| formula | symmetry | observed | method | volume per atom [Å3/atom] |
|---|---|---|---|---|
| Hf3Fe2Ga4 | C2/m | - | r²SCAN | 16 |
| TlRhIO6 | P312, #149 | - | r²SCAN | 14 |
| intermetallic Zn4In2Ga5 | P-1, #2 | - | r²SCAN | 19 |
| CH5ClNO3PZn | P21/c | volume 11.09 Å³/atom (diffraction) | r2SCAN+rVV10 | 11 |